formula; space group; system; method; remark; result; observed
tellurium dioxide; P212121; -; r2SCAN; -; "lattice constant a 4.407 Å; lattice parameter b 4.871 Å; unit-cell edge length c 8.762 Å"; a = 4.351, b = 4.898, c = 8.576 Å (diffraction, on the paper's own axes)
La3Cr2N6; I4/mmm; -; HSE06; doubtful; magnetic moment 0.26 μB per atom; -
CoPt2; P-62m; -; HSE06; doubtful: the run may have ended in a false, metastable or unconverged electronic or spin state; magnetic moment 1.00 μB per atom; -
CdSn2Te3; I4/mmm; neutral Cd vacancy, 30-atom cell, from the pure elements; r2SCAN; -; ΔE_f 0.59 eV; -
HfCu2Al; P63/mmc; (10-10) surface, 3.6 Å film; PET-OMat-S (machine-learned potential); -; surface energy γ 2.08 J m⁻²; -
La3LuNi4Sn2; Amm2; -; r2SCAN; -; "electronic density of states near the Fermi level (within about 0.4 eV) 0.656 states/eV per atom; ΔH_mix relative to La2Ni2Sn (P4/mbm) and Lu2Ni2Sn (P4/mbm) 13.68 meV per atom"; -
ScPd2Cu; P4/mmm; substitutional Zn on the Cu site, 1-in-8 replacement; r2SCAN+rVV10; -; electronic density of states near the Fermi level (within about 0.4 eV) 0.422 states/eV per atom; -
ZrTaC2; P3m1; -; MS-PBEl; -; electronic density of states near the Fermi level (within about 0.4 eV) 0.256 states/eV per atom; -
Mn3Sb2(10-11) slab; R-3m; thickness t = 4.5 Å; PBEsol; doubtful; magnetic moment 0.18 μB per atom; -
La2AuZnSi2; P-6m2; neutral Si monovacancy (next to 3 Zn), 24 atoms/cell; r2SCAN; -; electronic density of states near the Fermi level (within about 0.4 eV) 0.685 states/eV per atom; -
Cu3Sn2Bi(10-10) slab; P63/mmc; thickness t = 10.9 Å; PBEsol; -; surface energy γ 0.74 J m⁻²; -
bismuth selenoiodide; P21/m; -; HSE06+D3; -; m_e* 0.26 m_0; -
V2Pt3S3Se7; Cm; two-dimensional (2D) nanosheet, 2L; r2SCAN+D3(BJ); -; highest spin moment of any atom 1.260 μB; -
Pd7Au3Zn2; Fmmm; Ag substituting for Zn, 1 in 6; r2SCAN; -; electronic density of states near the Fermi level (within about 0.4 eV) 0.671 states/eV per atom; -
La2TiN2S2; I4/mmm; -; PBEsol; -; average volume per atom 17.0 A^3/atom; -
LaMnRuP2(100) slab; I-4m2; thickness t = 8.0 Å; PBEsol; -; "electronic density of states near the Fermi level (within about 0.2 eV) 0.715 states/eV per atom; spin polarization P close to the Fermi level -13.81 %; highest spin moment of any atom 2.387 μB"; -
MnFeZrSi2; I-4m2; substitutional Mo on the Zr site, 1-in-5 replacement; HSE06; -; "electronic density of states near the Fermi level (within about 0.4 eV) 0.272 states/eV per atom; spin polarization P close to the Fermi level -6.18 %; net μ_spin per cell 28.15 μB; highest spin moment of any atom 3.468 μB"; -
HfSiC2; P-4m2; substitutional B on the C site, 1-in-16 replacement; r2SCAN+rVV10; -; "net μ_spin per cell 0.967 μB; highest spin moment of any atom 0.301 μB"; -
VGaO2; R-3m; -; rMS-RPBEl; -; "electronic density of states near the Fermi level (within about 0.2 eV) 0.651 states/eV per atom; mean Fermi velocity ⟨v_F⟩ 2.951 10⁵ m/s"; -
MgBePb2P4; I-4; -; r2SCAN; -; bulk modulus B_0 62 GPa; -
CdHg5Te6; P3m1; neutral Hg monovacancy (site 4 of 5), 36-atom cell, μ_i = μ_i(pure element); PBEsol+D3; doubtful: it includes the strain energy of another functional's geometry; ΔE_f 2.02 eV; -
CrMnAl2(110) slab; P4mm; thickness t = 4.1 Å; vdW-DF2; doubtful: it includes the strain energy of another functional's geometry; surface energy γ 1.59 J m⁻²; -
BaCa6Mg2; P4/mmm; neutral Ca vacancy (site 3 of 3), 36-atom cell; r2SCAN; -; "mean radial displacement of the defect's first coordination shell (positive outward) -0.032 Å; displacement d_max of the most displaced host atom 0.160 Å"; -
Rb2LaOsO6; Fm-3m; -; MACE-MPA-0 (machine-learned potential); -; average volume per atom 16.1 A^3/atom; -